Computed values

According to HSE12s, Y₅HfN₆ (C2/m) has a calculated Eg of 0.00 eV.
According to HSE12s, the Au₂GeBi₂(010) surface (P1̄) (film 12.0 angstroms in thickness) has a calculated Eg of 0.00 eV.
At the PBEsol level, KGeNO (Pca2₁) shows a calculated Eg of 2.88 eV.
According to optB88-vdW, NbZn (P4/nmm) has a calculated Eg of 0.00 eV.
As measured, bulk Pb4GeSe5 (alloy, Fm-3m) has a band gap of 0.35 eV (300 K). According to HSE06, the (110) surface of Pb4GeSe5 (I4) (13.4 Å film) has a calculated Eg of 1.53 eV.
According to HSEsol, Rb2NaBi (Cmcm) has a calculated Eg of 0.31 eV.
According to vdW-DF2, Cr₄Al₅ (I4/mmm) has a calculated Eg of 0.00 eV.
According to HSE06+D3(BJ), SnWMoS₆ (Cm) has a calculated Eg of 0.93 eV.
According to PBEsol+DMFT, ZrPdHg2 (P4/mmm) has a calculated Eg of 0.00 eV.
At the LDA level, the (11-20) surface of Ba2YS3 (P-3m1) (12.5 Å film) shows a calculated Eg of 0.00 eV.
At the HSE06 level, the KTlI₂(112̄0) surface (R3̄m) (film 12.3 angstroms in thickness) shows a calculated Eg of 3.55 eV.
According to r²SCAN, the LaCoPoO₆(112̄0) surface (P312) (film 10.4 angstroms in thickness) has a calculated Eg of 0.41 eV.
According to HSE06, Cu₂In₂SiGeSe₈ (C2) has a calculated Eg of 2.04 eV.
At the HISS level, Sc2Rh4ZnIn (C2/m) shows a calculated Eg of 0.00 eV.
At the HSE06 level, the (110) surface of AuAgIn (I4mm) (9.0 Å film) shows a calculated Eg of 0.00 eV.
According to HSE06, YFePdSi₂ (I4̄m2) has a calculated Eg of 0.00 eV.
At the LDA level, Cd₂Zn₂S₃Te (P3m1) shows a calculated Eg of 0.15 eV.
At the HISS level, the LaRh₂P₂(100) surface (P4/nmm) (film 10.4 angstroms in thickness) shows a calculated Eg of 0.00 eV.
At the HSE06 level, CdZnSn₂Sb₄ (Ama2) shows a calculated Eg of 0.00 eV.
At the PBEsol level, the YCu₄Zn₂(101) surface (I4/mmm) (film 3.9 angstroms in thickness) shows a calculated Eg of 0.00 eV.
At the r²SCAN level, the (010) surface of Zr2CoNi (P21/m) (6.0 Å film) shows a calculated Eg of 0.00 eV.
At the r2SCAN+D3(BJ)-ATM level, the Zr₈N₃O₂(110) surface (C2/m) (film 16.5 angstroms in thickness) shows a calculated Eg of 0.00 eV.
At the PBEsol level, the (110) surface of ZrIr2Zn (Fm-3m) (8.9 Å film) shows a calculated Eg of 0.00 eV.
According to mTASK, the AgIn₄(110) surface (I4/m) (film 19.5 angstroms in thickness) has a calculated Eg of 0.00 eV.
According to PBEsol, the Y₂NiN₂(110) surface (I4/mmm) (film 9.7 angstroms in thickness) has a calculated Eg of 0.00 eV.
According to LDA, the Y₅GaAl₄(110) surface (P4/mmm) (film 5.0 angstroms in thickness) has a calculated Eg of 0.00 eV.
At the HSE06 level, the BaZnSe₂(101) surface (P4₂/m) (film 4.3 angstroms in thickness) shows a calculated Eg of 3.02 eV.
At the HISS level, Hf₈Ni₄AsP₃ (Cm) shows a calculated Eg of 0.00 eV.
According to HSE06, a (10-10) film of Mo2GaC (about 8 Å thick, with In for the outermost Ga) has a calculated Eg of 0.00 eV.
At the PBEsol level, the BaGaTaO₅(010) surface (C2/c) (film 9.4 angstroms in thickness) shows a calculated Eg of 1.24 eV.
As measured, Ru2Ge3 (high-temperature, P-4c2) has a band gap of 0.34 eV (thermal gap). According to SCAN, Ru₂Ge₃ (I4/mmm) has a calculated Eg of 0.00 eV.
According to r²SCAN, MgHg₄S₃Se₂ (F222) has a calculated Eg of 0.27 eV.